Computed values

Compound  Space group  Case  Method  Result  experiment
(010) CdCu₂GeSeTe₃ surface  Cm, No. 8  12.8 Å slab  DFT (PBEsol)  computed smallest direct gap 0.449 eV  -
HfZr2Se2Te4  Cm  sheet, 1 layer  HSE03  computed smallest direct gap 0.328 eV  -
LiBaInCl6  P312  -  HISS  computed smallest direct gap 5.946 eV  -
scandium niobium oxide ScNbO₄  C2/m, No. 12  (100) facet, 12.3 Å slab  DFT (PBEsol)  computed smallest direct gap 3.364 eV  bulk ScNbO4 (monoclinic wolframite-type, P2/c): band gap 4.8 eV (powder, UV-vis diffuse reflectance)
zirconium tantalum nitride ZrTaN₃  Pnma, No. 62  (100) facet, 5.7 Å slab  r²SCAN+D3(BJ)-ATM  computed smallest direct gap 1.634 eV  -
calcium tantalum nitride Ca₃TaN₃  Cmcm, No. 63  (001) facet, 12.7 Å slab  hybrid DFT (HSE06)  computed smallest direct gap 0.751 eV  -
barium osmium hydride Ba₂OsH₆  Fm3̄m, No. 225  -  N12-SX  computed smallest direct gap 3.460 eV  -
cesium palladium chloride CsPdCl₃  Ibam, No. 72  -  DFT (PBEsol)  computed smallest direct gap 1.465 eV  -
(100) AsCuIn₂Se₂ surface  I4̄m2, No. 119  4.2 Å slab  hybrid DFT (HSE06)  computed smallest direct gap 1.432 eV  -
CsAlSe2  Ama2  (110) surface, 13.8 Å film  r²SCAN+D4  computed smallest direct gap 2.871 eV  -
hafnium tin platinum selenide HfSnPtSe₆  Cm, No. 8  freestanding sheet, 2 layers thick  HSE06+D3  computed smallest direct gap 1.815 eV  -
ZnGeO3  Pnma  (100) surface, 10.1 Å film  HSE12s  computed smallest direct gap 3.797 eV  -
calcium nitride Ca₃N₂  C2/m, No. 12  (100) facet, 4.9 Å slab  GW (G0W0@r²SCAN)  computed smallest direct gap 1.447 eV  bulk Ca3N2 (α, anti-bixbyite, Ia-3): band gap 1.55 eV
Hg3S2Se  P3m1  (11-20) surface, 6.3 Å film  hybrid DFT (HSE06)  computed smallest direct gap 1.582 eV  -
cesium aluminum chloride CsAlCl₄  Pnma, No. 62  (100) facet, 17.5 Å slab  DFT (PBEsol)  computed smallest direct gap 5.291 eV  -
thallium hafnium selenide Tl₂HfSe₃  P2₁/m, No. 11  -  hybrid DFT (HSE06)  computed smallest direct gap 1.096 eV; hole mass (harmonic mean over directions) 0.280 m_e  -